DFT (PBEsol) run on CuCrO4 (No. 63) finished: magnetic moment per atom = 0.17 μ_B/atom
r2SCAN meta-GGA run on CaPdCu (Pnma) finished: heat of formation = -0.42 eV atom⁻¹
r2SCAN meta-GGA run on Sr4FeO6 (No. 15) finished: V/N = 14.6 A^3/atom
r2SCAN meta-GGA run on NiGeSb (No. 61) finished: modulus of rigidity (G) = 67 GPa, Young's modulus of elasticity = 166 GPa
r2SCAN meta-GGA run on Y4IrCu3 (Im-3m) finished: V/N = 20.4 A^3/atom
r2SCAN meta-GGA run on Sr6Ge5N2 (Pmmn) finished: V/N = 25.4 A^3/atom
HSE06 hybrid DFT run on Ga3AlO6 (R-3) finished: computed smallest direct band-gap energy Eg,dir = 5.15 eV [experimental value: Al0.5Ga1.5O3 (alloy, monoclinic beta, C2/m): band gap 5.15 eV (film, XPS energy loss onset)]
HSE06 hybrid DFT run on Y27SbN26 (No. 225) finished: mass density = 5.89 g/cm³, signed distance to the hull of all other phases (positive above) = 102 meV/atom
r2SCAN+rVV10 run on Y3ZrN4 (No. 166), (01-15) surface finished: WF = 2.35 eV
r2SCAN meta-GGA run on HfZnAl (No. 74) (remark: the magnetic order is undecided) finished: magnetic moment per atom = 0.00 μ_B/atom
r2SCAN meta-GGA run on ScZr4Te2Se6 (No. 12) finished: mass density = 5.65 g/cm³, signed distance to the hull of all other phases (positive above) = 29 meV/atom, cohesive energy Ec = 5.09 eV atom⁻¹, D(EF) = 0.40 per eV per atom
r2SCAN meta-GGA run on Li8Ag5 (No. 217) finished: V/N = 16.6 A^3/atom
r2SCAN meta-GGA run on orthorhombic BaSi2O5, (100) surface finished: specific surface energy = 0.53 J m-2
r2SCANh run on Bi8Cd16TaSb7O48 (No. 146) finished: computed bandgap energy = 3.24 eV
HSE06 hybrid DFT run on Sr3Ga2P4 (C2/c) finished: computed bandgap energy = 1.77 eV
r2SCAN meta-GGA run on YZr2Sn (No. 63) finished: magnetic moment per atom = 0.00 μ_B/atom